## Mg2Ni10As3P (C2), +1.5% biaxial strain in the (010) plane
PBEsol results
atomic volume: 12.9 Å³ per atom

## RuIr8 (#139), +1.5% uniaxial strain along [100]
MACE-MPA-0 (machine-learned potential) results
atomic volume: 14.4 Å³ per atom

## CdS (#36)
PET-OMat-S (machine-learned potential) results
atomic volume: 26.2 Å³ per atom
lab value: CdS (F-43m): volume = 24.81 Å³/atom (diffraction)

## CdIrLi2 (I4/mmm)
AM05 results
atomic volume: 14.5 Å³ per atom

## ZrIrSn (#189)
HSE06 results
atomic volume: 19.0 Å³ per atom
lab value: volume = 18.88 Å³/atom (diffraction)

## RbCdCl2Br (#123), +1% uniaxial strain along [001]
HSE06 results
atomic volume: 30.7 Å³ per atom

## Au2SnBi (#8)
r2SCAN results
atomic volume: 24.4 Å³ per atom

## Ti4Mo3 (Cm), -2% biaxial strain in the (010) plane
HSE06 results
atomic volume: 15.6 Å³ per atom

## VPt4 (C2/m)
r2SCAN results
atomic volume: 14.8 Å³ per atom

## C24H15F6O8AsS8 (P-1)
rVV10 results
atomic volume: 11.4 Å³ per atom

## CdI2-type SiS2
r²SCAN+D4 results
atomic volume: 18.3 Å³ per atom
lab value: SiS2 (I-42d): volume = 21.34 Å³/atom (diffraction)

## C12H4N2Se2 (P-1)
rVV10 results
atomic volume: 12.7 Å³ per atom